r²SCAN+rVV10 predicts that the lithium beryllium arsenide LiBeAs (P4/nmm, #129) has a density of 3.52 g/cc, a formation energy ΔE_cp relative to the most competing phases of -122 meV/atom and an energy of cohesion of 3.43 eV per atom. Experiment gives it a density of 3.41 g/cm³ (ZrSiS type, single crystal). r²SCAN+rVV10 gives NiSi5P4 (I-4, #82) a calculated VBM–CBM gap of 0.3 eV. r²SCAN predicts that the lithium europium copper antimonide LiEu2CuSb2 (Pmma, #51) has a maximum on-site magnetic moment of 6.91 μB, a magnetisation μ_0M of 1.07 T, a modulus of the electron spin polarization P(E_F) of 99 % and an E(lowest non-FM order) − E(FM) of 8 meV per magnetic atom. HSE predicts that K2Mn2OS2 (I4/mmm, #139) has a calculated smallest direct gap of 3.37 eV. GGA-PBE predicts that the lithium gadolinium oxide LiGdO2 (P2_1/c, #14) has a maximum on-site magnetic moment of 6.80 μB, a magnetisation μ_0M of 0.00 T and an E(lowest non-FM order) − E(FM) of -6 meV per magnetic atom. GGA-PBE gives half-Heusler SmPtSb an E_f of -1.2 eV per atom. r²SCAN+rVV10 predicts that CsIn3As2Se2 (I-4m2, #119) has a net magnetic moment μ of 0.0 μ_B/atom. r²SCAN+U predicts that the nickel manganese chloride NiMn2Cl6 (P-1, #2) has a density of 3.25 g/cc and a formation energy ΔE_cp relative to the most competing phases of 45 meV/atom. r²SCAN predicts that LiCo2S4 (Fd-3m) has a relative contribution of sulfur p orbitals to the density of states at the Fermi energy of 58 %. PBE0 gives TlLu(CO3)2 (R-3) a net magnetic moment μ of 0.0 μ_B/atom. GGA-PBE gives Na3ICl2 (Cmcm, #63) an atomic volume of 33 Å3/atom. r²SCANh predicts that the lithium gold chloride LiAuCl2 (R-3m, #166) has a calculated VBM–CBM gap of 3.9 eV. r²SCAN+rVV10 gives CuBe8C4 (R3m) a calculated VBM–CBM gap of 0.0 eV. GGA-PBE gives the tantalum iron boride TaFeB (P-62m, #189) a net magnetic moment μ of 0.1 μ_B/atom. r²SCAN predicts that the lanthanum osmium iridium boride LaOsIrB2 (C2/c, #15) has a K_0 of 197 GPa. r²SCAN gives RbBe2(BO3)F2 (R32) an atomic volume of 12 Å3/atom. Measurements on it find a volume of 12.53 Å³/atom (293 K, diffraction).